DFT results

r²SCAN predicts that Os2Ti (P63/mmc) has a volume of 15.6 Å³/atom. PBEsol predicts that WRu (R-3m) has a volume of 14.6 Å³/atom. PBE+D3(BJ) predicts that ZrSnO4 (P-3m1) (+1.5% biaxial strain in the (0001) plane) has a volume of 14.2 Å³/atom. PBE predicts that KLaO6Zr2 (Amm2) has a volume of 14.5 Å³/atom. PBE gives AsGaInP (P3m1) a volume of 25.2 Å³/atom. GFN1-xTB (tight binding) predicts that Ge3C (P3m1) has a volume of 18.6 Å³/atom. LDA gives Bi3S3SbTe3 (R3m) a volume of 28.2 Å³/atom. r²SCAN predicts that O6Sn2TiZr (R3m) has a volume of 13.6 Å³/atom. EAM (force field) gives Re (P63/mmc) (+1% uniaxial strain along [0001]) a volume of 14.8 Å³/atom. r²SCAN predicts that ZrGeO4 (zirconium orthogermanate) (I-4m2) ((110) biaxial strain, ε = -1.5%) has a volume of 12.3 Å³/atom. As measured, unstrained ZrGeO4 (I41/a) has a volume of 10.41 Å³/atom (diffraction). rVV10 gives 2H-tungsten(IV) telluride a volume of 26.6 Å³/atom. MACE-MPA-0 (machine-learned potential) predicts that NiAs-type chromium monoantimonide (under 15 GPa) has a volume of 17.9 Å³/atom. When CrSb (P63/mmc) at ambient pressure is measured, the volume is 19.88 Å³/atom (diffraction). PBEsol+D4+SOC predicts that anti-Ruddlesden–Popper As2Ca4O has a volume of 21.8 Å³/atom. r²SCAN predicts that Al2BeCSi (P3m1) (under 3 GPa) has a volume of 14.2 Å³/atom. r2SCAN+rVV10 predicts that ordered Ge0.75Sn0.25 (P3m1) has a volume of 25.6 Å³/atom. PET-OMat-S (machine-learned potential) predicts that BaCeCl3N (Ima2) ((001) biaxial strain, ε = +2.4%) has a volume of 27.6 Å³/atom. r2SCAN+D3(BJ) gives gamma-gallium monoselenide ((0001) biaxial strain, ε = +2.4%) a volume of 25.2 Å³/atom. In the lab, unstrained GaSe (P63/mmc) shows a volume of 24.13 Å³/atom (diffraction). PET-MAD-S 1.6 (machine-learned potential) predicts that MnP-type zirconium monotelluride (+1% [100] uniaxial strain) has a volume of 24.9 Å³/atom. In the lab, unstrained ZrTe (Pnma) shows a volume of 24.20 Å³/atom (293 K, diffraction). SevenNet-0 (machine-learned potential) predicts that cubic NdNiO3 has a volume of 11.1 Å³/atom. Experimentally, NdNiO3 (Pnma) has a volume of 11.04 Å³/atom (diffraction). LDA predicts that rock-salt titanium(III) nitride (Fm-3m) has a volume of 9.1 Å³/atom. In the lab, it shows a volume of 9.49 Å³/atom (diffraction). PET-MAD-S 1.6 (machine-learned potential) predicts that C4HfSi3 (P3m1) has a volume of 11.7 Å³/atom. PBEsol predicts that AgLi5O2S (P4/mmm) (-1.5% [100] uniaxial strain) has a volume of 12.8 Å³/atom. SevenNet-0 (machine-learned potential) predicts that Cd2GeO6Ti (R3) ((0001) biaxial strain, ε = +2%) has a volume of 12.3 Å³/atom. vdW-DF-cx predicts that SeTe5Zn6 (P3m1) has a volume of 27.4 Å³/atom. PBEsol gives SSe2Sn4Te (Pmm2) ((001) biaxial strain, ε = +1%) a volume of 27.2 Å³/atom. PBE gives Sn2CO6 (C222) a volume of 16.9 Å³/atom. vdW-DF-cx gives AgF5Li4 (I4/mmm) a volume of 10.8 Å³/atom. revTPSS gives Fe4Mn (R-3m) (remark: doubtful) a volume of 10.0 Å³/atom. r2SCAN+D3(BJ)-ATM gives lutetium hafnate pyrochlore a volume of 12.6 Å³/atom. PBE predicts that wurtzite zinc monosulfide (-0.5% [0001] uniaxial strain) has a volume of 20.1 Å³/atom. As measured, unstrained ZnS (P63mc) has a volume of 19.81 Å³/atom (diffraction). r2SCAN+SOC gives ordered Cd0.5Zn0.5Se (P3m1) (under 6 GPa) a volume of 23.5 Å³/atom. PBEsol gives AsPSe3Y4 (P-6m2) a volume of 26.5 Å³/atom.